Simulation summary

- K2TaNbO6 (C2): MACE-MPA-0 (machine-learned potential) volume 16.6 Å³ per atom
- tetragonal MoAl2O6 (P4_2/mnm, tetragonal): WC volume 9.7 Å³ per atom
- orthorhombic Hf2SrBaO6 (Amm2, orthorhombic): DFT (PBE) hole mass (harmonic mean over directions) 0.899 m_e
- orthorhombic InSc2YN4 (Pmm2, orthorhombic), (001) plane strained biaxially by +1%: rSCAN volume 12.7 Å³ per atom
- trigonal Zr4S3Se5 (P3m1, trigonal): SevenNet-l3i5 (machine-learned potential) (remark: doubtful: it includes the strain energy of another functional's geometry) formation energy -1.24 eV per atom
- fcc Sn: DFT (LDA) volume 26.0 Å³ per atom [lab value: Sn (I41/amd): volume = 27.06 Å³/atom (298 K, diffraction)]
- monoclinic NbTaSc2O8 (P2, monoclinic): revTPSS calculated band gap 3.78 eV
- WMoO6 (P4/nmm), -1.5% biaxial strain in the (001) plane: DFT (PBEsol) strain normal to the (001) plane 1.672 %
- trigonal YLa5O9 (P3m1, trigonal), (11-20) plane strained biaxially by -0.75%: DFT (PBE) volume 16.1 Å³ per atom
- C40 CrSi2, uniaxially strained by +2.4% along [0001]: DFT (PBEsol) volume 11.7 Å³ per atom [lab value: unstrained CrSi2 (P6422): volume = 12.02 Å³/atom (diffraction)]
- In4Te2SeS, two-dimensional crystal: DFT (PBE) (remark: doubtful) electron affinity 4.37 eV
- cubic Ag3ScC (Pm-3m, cubic): DFT (r2SCAN) formation energy 0.61 eV per atom
- Nb (Fm-3m): DFT (r2SCAN) density of states within about 0.2 eV of the Fermi level 1.348 states/eV per atom
- Fe6Co5Ni (Pmmm), +4.5% shear strain between [010] and [100]: DFT (PBEsol) net magnetic moment 2.14 μB per atom
- fcc Cu: CHGNet 0.3.0 (machine-learned potential) volume 11.8 Å³ per atom [lab value: volume = 11.81 Å³/atom (diffraction)]
- rhombohedral Zn2AuCuGe2 (R3m, rhombohedral), uniaxially strained by -3% along [0001]: DFT (PBEsol) density of states within about 0.2 eV of the Fermi level 0.303 states/eV per atom, energy relative to the unstrained cell 4.009 meV/atom, uniaxial stress, positive in tension -2.445 GPa